Simulation summary

We ran r2SCAN's bands fitted to HSE06's (without spin-orbit coupling) on Ra3GaN3 in Pnma (temperature: 900, bands: hse06, carriers: electrons, doping: 19) and found that its HSE06 bandgap used in the calculation is 1.03 eV. We ran PBEsol on TiMoRu2 in Fm-3m and found that its total magnetic moment per atom is 0.0 μB per atom. When GeO₂ in C2/m (temperature: 300) is calculated with Boltzmann equation in PET-MAD, on a structure that the potential relaxed and DFT didn't, the average lattice thermal conductivity at room temperature from the Boltzmann transport equation with a machine-learned potential is 27.63 W/m·K, the phonon thermal conductivity in the direction of highest conductivity at room temperature from Boltzmann transport calculations with an ML potential is 41.18 W/m·K, the lowest directional lattice thermal conductivity at room temperature from the Boltzmann transport equation with a machine-learning interatomic potential is 17.29 W/m·K, the κ_L,max/κ_L,min at room temperature (MLIP, BTE) is 2.38, the Tr(κ_L)/3 of the isotope-pure crystal at room temperature from the phonon Boltzmann equation with an ML interatomic potential is 28.91 W/m·K and the MLIP-predicted mean relative line width of the phonon modes at room temperature from the Peierls-Boltzmann equation is 0.91 %. Experiment gives GeO2 (P42/mnm) a thermal conductivity of 52.9 W/(m K) (film, 1100 nm, along c, 300 K, time-domain thermoreflectance). When Mg3AlB6O in R3m is calculated with r2SCAN, the total magnetic moment per atom is 0.0 μB per atom. When ordered In₀.₂₅Ga₀.₇₅S in Pnma (temperature: 300) is calculated with Boltzmann equation in r2SCAN+rVV10, the average κ_L at room temperature (BTE, r2SCAN) is 7.44 W/m·K, the κ_lat along the lowest-conductivity axis (T = 300 K, r2SCAN+rVV10) is 3.27 W/m·K, the r2SCAN+rVV10 anisotropy ratio (max/min) of the lattice thermal conductivity at room temperature is 4.7, the mean phonon Γ/ω (r2SCAN+vdW, 300 K) is 0.8 % and the fraction of the phonon thermal conductivity carried by interband tunneling at room temperature (r2SCAN BTE) is 2.00 %. We ran HSE06 on Zn₅O₄S in Pnma and found that its calculated bandgap is 0.0 eV. We ran HSE06 on Ge₂W₂Mo₃N₄Te₆S₂ in P3 and found that its calculated E_g (direct) is 1.57 eV, its calculated electronic band gap E_g with SOC included is 1.38 eV, its D_calc is 6.83 g cm⁻³ and its formation energy ΔE_cp relative to the most competing phases is 15 meV atom⁻¹. When K₂Hg₂CdS₄ in Pbcn is calculated with HSE06, the calculated E_g (direct) is 2.97 eV. When RbIrNbO6 in P2 is calculated with HSE06, the calculated E_g (direct) is 1.70 eV. We ran r2SCAN, harmonic on wurtzite AlN in P63mc and found that its frequency of the lowest-lying optic mode at the Brillouin-zone centre (r²SCAN, imaginary taken as negative) is 250 cm⁻¹, its frequency of the top phonon branch at Γ at the r2SCAN level, ignoring LO-TO splitting is 740 cm⁻¹, its ω_min at cell-doubling q-points (r2SCAN, negative if imaginary) is 181 cm⁻¹, its r2SCAN most negative phonon frequency (0 if no imaginary modes) is 0 cm⁻¹, its highest r2SCAN phonon frequency is 924 cm⁻¹ and its ⟨ω_ph⟩ (r2SCAN) is 532 cm⁻¹. When AlN (F-43m) is measured, the highest zone-centre phonon is 646 cm⁻¹ (film, infrared spectroscopic ellipsometry). When Ca₃NdO₄ in R-3m is calculated with r2SCAN, the minimum plasma energy over polarizations is 0.20 eV, the median-to-maximum ratio of the plasma frequencies along the three principal axes is 1, the solar absorptivity of a planar surface is 57 %, the light transmittance τ_v of a layer of thickness 10 nm under daylight illumination is 66 %, the −Re(ε)/Im(ε) at a wavelength of 633 nm is 0.00 and the reflectance (633 nm) is 23 %. We ran r2SCAN on the (211) facet of LaZn₁₀Al in I4₁/amd and found that its surface formation energy is 1.1 J m-2. When SnMo₂O₆ in P2₁/c is calculated with r2SCAN+U, the largest site-resolved magnetic moment is 1.16 μ_B, the magnetisation μ_0M is 0.44 T and the energy change from FM to the most stable non-FM ordering is 7 meV per magnetic atom. We ran r2SCAN on the (001) facet of Re₂Al in I4/mmm and found that its surface formation energy is 2.9 J m-2. When Li₂Pd₂H₃ in Cmmm is calculated with r2SCAN, the calculated bandgap is 0.0 eV. When NH3OF4 in P1 is calculated with r2SCAN+rVV10, the mean atomic volume is 11 A^3/atom. When B2 YRh in Pm-3m is calculated with r2SCAN, the total magnetic moment per atom is 0.0 μB per atom. When Li₂Ti₃Pd₂AuIn₃ in Imm2 is calculated with HSEsol, the calculated E_g (direct) is 0.79 eV, the calculated electronic band gap E_g with SOC included is 0.80 eV, the D_calc is 8.29 g cm⁻³ and the formation energy ΔE_cp relative to the most competing phases is 26 meV atom⁻¹. When the (105) facet of Sc₅As₄S in Immm is calculated with r2SCAN, the surface formation energy is 0.7 J m-2. We ran r2SCAN on the (210) facet of ordered Cs₂Ga₀.₅Al₀.₅Bi₂ in Pnma and found that its ionization energy is 3.2 eV. We ran optB86b-vdW on Cd(ClO₄)₂ in P-3 and found that its D_calc is 3.29 g cm⁻³. When CdGa₂GeAs₄ in I-4 is calculated with HSE06, the calculated bandgap is 0.5 eV. We ran r2SCAN on the (221) facet of Nb₄Fe₅Sb₄ in P-43m and found that its surface formation energy is 1.7 J m-2. We ran HSE06, with a core hole on Ba8Al16O31 in C2 (element: O) and found that its HSE06 site-to-site O 1s BE range (max − min) is 0.56 eV.